Simulation summary

IrRuMoO6 in P3m1
functional: PBEsol
K0: 305 GPa

Pd3TeS4Se in R3
functional: r2SCAN+rVV10
calculated electronic band gap: 0.00 eV

Li2InAlSeS3 in P1
functional: PBEsol
K0: 41 GPa

NiPtTi2Ge2 in R3m, -2% uniaxial strain along [0001]
functional: PBEsol
energy relative to the unstrained structure: 4.679 meV per atom
uniaxial tensile stress (negative in compression): -4.688 GPa

wurtzite zinc telluride, +1.2% biaxial strain in the (0001) plane
functional: PET-OMat-S (machine-learned potential)
atomic volume: 30.1 Å³/atom
experiment: unstrained ZnTe (P63mc): volume 27.59 Å³/atom (diffraction)

Mn5Sc in F-43m
functional: TPSS
remark: not the ground state
calculated electronic band gap: 0.00 eV

CN in Pnnm
functional: r2SCAN
static relative permittivity: 6.5

ThCr2Si2-type Ir2GdSi2, +2% biaxial strain in the (001) plane
functional: LDA+U
density of states N(E) averaged over approximately EF ± 0.4 eV: 0.365 states/eV per atom
maximum local spin moment: 6.929 μ_B

Hf2S3Te in P3m1
functional: r2SCAN+D3(BJ)
remark: without LO-TO splitting
top zone-centre optical mode: 320 cm^-1

CuScO2 in C2/m
functional: AM05
atomic volume: 12.6 Å³/atom
experiment: CuScO2 (P63/mmc): volume 12.78 Å³/atom (200 K, diffraction)

ullmannite-type BiIrS
functional: PET-MAD-S 1.6 (machine-learned potential)
highest Γ-point phonon frequency of the simulation cell: 315.8 cm^-1

AlAuPd2 in P4/mmm
functional: SG4
density of states N(E) averaged over approximately EF ± 0.2 eV: 0.302 states/eV per atom
average vF: 8.000 10⁵ m/s
Hill-averaged shear modulus GH: 54.42 GPa
Young's modulus E in the Hill approximation: 148.3 GPa
elastic constant C11: 235.4 GPa
elastic constant C12: 138.0 GPa

ZnGeN2 in R3m
functional: PBEsol
lowest zone-center optical phonon frequency (negative if imaginary): 120.2 cm^-1
mean phonon thermal conductivity κph at a temperature of 300 K: 49.61 W/m·K
lattice thermal conductivity perpendicular to the c axis at 300 K: 52.91 W/m·K
lattice thermal conductivity κL along c at 300 K: 43.01 W/m·K
mean κ_lat of the monoisotopic crystal at T = 300 K: 57.17 W/m·K

gallium(II) sulfide in R-3m, -0.5% uniaxial strain along [0001]
functional: HSE06+D3(BJ)
calculated direct gap Eg,dir: 2.584 eV
experiment: GaS (3-layer polytype, R-3m): band gap 2.55 eV (film, room-temperature photoluminescence)

PtZr2S2Se4 in P3m1
functional: rVV10
elastic constant C44: 13.98 GPa
Hill-averaged Poisson ratio: 0.237

Al2CoFe in Fm-3m, at 15 GPa
functional: PBEsol+DMFT
largest lasting magnetic moment of any d shell in the paramagnetic regime: 0.267 μ_B
largest instantaneous d-electron local moment: 1.580 μ_B
QP mass enhancement: 1.375

Cu2Ti in Cmcm
functional: r2SCAN+SOC
density of states N(E) averaged over approximately EF ± 0.4 eV: 0.544 states/eV per atom

BeLiVO4 in I-4, +1.5% biaxial strain in the (100) plane
functional: PBEsol
lowest zone-center optical phonon frequency (negative if imaginary): 213.1 cm^-1
average electronic part of the relative permittivity: 3.511
direction-averaged n(0): 1.874

PdFe3B2 in Fmm2
functional: HSE06
calculated electronic band gap: 0.00 eV

NaBeSb in P-6m2
functional: r2SCAN
atomic volume: 23.8 Å³/atom
experiment: NaBeSb (P63/mmc): volume 23.10 Å³/atom (diffraction)

zinc-blende CdSe in F-43m
functional: OFR2
calculated electronic band gap: 0.75 eV
experiment: band gap 1.7 eV (sphalerite, 300 K, direct)

Sr3BaO3 in R3m
functional: evGW0@r2SCAN
calculated electronic band gap: 0.93 eV

hafnium silicate in I4_1/amd, +2% biaxial strain in the (001) plane
functional: r2SCAN
calculated electronic band gap: 5.81 eV
experiment: unstrained HfSiO4 (amorphous): band gap 6.0 eV

MgCa2F6 in I4/mmm
functional: rSCAN
conduction-band effective mass: 0.62 mₑ

rocksalt indium arsenide
functional: optB88-vdW
density of states N(E) averaged over approximately EF ± 0.4 eV: 0.571 states/eV per atom
highest Γ-point phonon frequency of the simulation cell: 157.1 cm^-1

Ga5In3P2As6 in R3m, +0.8% biaxial strain in the (0001) plane
functional: HSE06
atomic volume: 24.6 Å³/atom

InPbCsCl6 in P312
functional: PBEsol+D3(BJ)
conduction-band effective mass: 1.32 mₑ

MgCa2Sr2Ba in I-4m2
functional: PBEsol
formation enthalpy: 0.00 eV/atom

TaAl2C3 in P-3m1, +2% biaxial strain in the (10-10) plane
functional: HSE06
remark: without LO-TO splitting
top zone-centre optical mode: 696 cm^-1

K5H4F in R-3m
functional: PBEsol
static relative permittivity: 7.5

ZnHg2CdTeS3 in Amm2, +6.75% shear strain between [010] and [001]
functional: PBEsol
remark: without LO-TO splitting
top zone-centre optical mode: 289 cm^-1

Ge3Si in Pmma, +3% biaxial strain in the (010) plane
functional: Tersoff (force field)
remark: without LO-TO splitting
top zone-centre optical mode: 413 cm^-1